DFT results

Formula  Space group  Case  Theory  Remark  Result  experiment
MgNSe3  R-3  -  LDA  -  formation energy -0.16 eV/atom  -
C4H4P8  P21/c  -  r²SCAN+D3(BJ)  -  density of states within about 0.4 eV of the Fermi level 0.174 states/eV per atom  -
Ce2HfO6  P-3m1  -3% axial strain along [0001] at fixed cross-section  B3LYP  -  computed band gap 3.56 eV  -
RbAuTeSe2  C2/c  -  PBEsol  -  volume 30.2 Å³/atom  -
C10H8N2S2  P21/c  -  PET-MAD-S 1.6+D3(BJ) (machine-learned potential)  -  volume 10.7 Å³/atom  volume = 10.94 Å³/atom (153 K, diffraction)
indium monoselenide (InSe)  -  2D sheet, +0.8% uniaxial strain along the shortest lattice vector  r2SCAN  -  mean distance to the nearest neighbour 2.651 Å; height between the outermost atoms 5.316 Å; shortest distance from In to its first shell of neighbours 2.651 Å; longest distance from In to its first shell of neighbours 2.798 Å; transverse strain in the plane -0.220 %  -
VMo4S4Se6  P3m1  -  HSE06  -  net magnetic moment 0.08 μB/atom  -
Sr2AuP  R3m  -  WC  doubtful: it includes the strain energy of another functional's geometry  formation energy -0.83 eV/atom  -
PbGe3SSe3  Cm  -1.5% uniaxial strain along [010]  PBEsol  doubtful: the gap is so narrow that the bands may be crossed or inverted  computed band gap 0.06 eV  -
YScN2  C2  -2% biaxial strain in the (010) plane  PBEsol  -  volume 12.4 Å³/atom  -
plutonium monosulfide (PuS)  P63/mmc  NiAs-type starting geometry  SOGGA  -  computed band gap 0.00 eV  PuS (Fm-3m): band gap = 0.24 eV
Ga4C3  R-3m  fixed Al4C3 cell  SOGGA  -  computed smallest direct gap 1.513 eV  -
RbKHgSb  P-6m2  -  PET-OMAD-S (machine-learned potential)  -  volume 36.4 Å³/atom  -
BiAgSeTe  R-3m  -  BLYP  doubtful: it includes the strain energy of another functional's geometry  formation energy -0.10 eV/atom  -
Mo2Ni  I4/mcm  ε_biax = +1.6% in the (001) plane  LDA+SOC  -  density of states within about 0.2 eV of the Fermi level 1.090 states/eV per atom  -
Hf3Ge2  P4/mbm  -  MS1  -  density of states within about 0.2 eV of the Fermi level 0.702 states/eV per atom  -
MgCo4Zn3  P4/mmm  -  PBEsol  -  volume 12.0 Å³/atom  -
BaFe2Ga5  Immm  -  r2SCAN  -  longitudinal speed of sound in a polycrystal 4.008 km/s; transverse speed of sound in a polycrystal 2.296 km/s; elastic Debye temperature 283.8 K  -
Ca2CdPBi  Cmc21  -0.75% uniaxial strain parallel to [100]  r2SCAN  -  volume 27.1 Å³/atom  -
zinc-blende aluminum nitride  -  -  LDA  -  computed band gap 3.27 eV  band gap = 5.4 eV (zincblende, 298 K)
Hf2Fe2Ir2TlGa  P-4m2  -  PET-OMat-S (machine-learned potential)  without LO-TO splitting  highest zone-center phonon frequency 223 cm-1  -
TaZr2S2Se4  P3m1  on the lattice of TaMo2S2Se4  r²SCAN+D3(BJ)  -  density of states within about 0.2 eV of the Fermi level 0.419 states/eV per atom  -
V2OF5  C2  -  HSE06  -  largest spin moment on one atom 1.557 μB  -
Hf3Mo2C3N2  I4/mmm  -  PBEsol  -  bulk modulus 287 GPa  -